DFT results

[r²SCAN] monoclinic BaCaPtAs₂ [C2/m]: volume per atom = 25.9 Å³/atom
[r²SCAN] monoclinic MgAl₂O₄ [P2₁/m]: volume per atom = 12.1 Å³/atom; vs measured: MgAl2O4 (Fd-3m): volume 9.87 Å³/atom (diffraction)